Calculated properties

Formula  Symmetry  System  Functional  Computed band gap [eV]  measured
cubic Li$_{6}$SbH$_{2}$I  Fm$\bar{3}$m  -  r²SCAN+rVV10  2.23  -
monoclinic CuGe$_{2}$Sb$_{2}$  Pm  -  r²SCAN+rVV10  0.00  -
monoclinic cesium cadmium vanadium selenide (Cs$_{3}$Cd$_{2}$VSe$_{6}$)  C2/c  -  HSE  1.73  -
tetragonal Cs$_{2}$ZnGe$_{4}$S$_{10}$  I$\bar{4}$  start: r²SCAN  GW (G0W0 from r²SCAN)  4.48  -
RuCsO₂  Cmcm  -  r²SCAN  1.57  -
orthorhombic V$_{7}$Tc$_{7}$Ni$_{3}$Al$_{4}$B$_{14}$  Amm2  treated as non-magnetic  r²SCAN  0.00  -
HfVZn2  P4/nmm  -  r²SCAN  0.00  -
monoclinic magnesium tungsten nitride (MgWN$_{2}$)  P2$_{1}$/m  -  HSE  0.00  -
hexagonal Ba$_{5}$TeS$_{4}$  P6$_{3}$/mmc  -  HSE  2.10  -
monoclinic barium gallium selenide (Ba$_{2}$GaSe$_{3}$)  C2  -  r²SCAN  0.00  -
monoclinic radium lead molybdenum oxide (Ra$_{2}$PbMoO$_{6}$)  C2/m  -  HSE  2.40  -
monoclinic calcium zirconium oxide (Ca$_{3}$ZrO$_{5}$)  C2/m  -  r²SCAN  4.39  -
Ga5Ge2Bi  P1  -  r²SCAN  0.00  -
cubic sodium iron chromium sulfide (NaFeCr$_{4}$S$_{8}$)  F$\bar{4}$3m  -  HSE  1.58  -
trirutile Bi$_{2}$MgO$_{6}$  -  -  G0W0 with spin-orbit coupling  1.20  band gap = 1.66 eV (trirutile, powder, UV-Vis diffuse reflectance)
cubic Zr-Co-Zn compound ZrCo$_{2}$Zn  Fm$\bar{3}$m  -  r²SCAN  0.00  -
ScSiBi4  P4/nmm  -  r²SCAN+rVV10  0.00  -
cubic potassium silver telluride (K$_{4}$Ag$_{18}$Te$_{11}$)  Fm$\bar{3}$m  -  HSE  0.00  -
rhombohedral NiBTe$_{3}$  R$\bar{3}$  -  r²SCAN+rVV10  0.00  -
monoclinic zinc molybdenum oxide (ZnMo$_{2}$O$_{7}$)  C2/c  -  r²SCAN  2.70  -
tetragonal vanadium cobalt hydride (VCo$_{4}$H$_{5}$)  I4/m  -  r²SCAN  0.00  -
tetragonal Nb$_{2}$SiO$_{7}$  P4$_{2}$/mcm  -  r²SCAN+rVV10  3.72  -
orthorhombic cadmium beryllium telluride (Cd$_{3}$BeTe$_{4}$)  Pmn2$_{1}$  -  HSE  2.01  -
tetragonal Cs-Mg-Mn-Bi compound CsMgMnBi$_{2}$  I$\bar{4}$m2  -  r²SCAN  0.00  -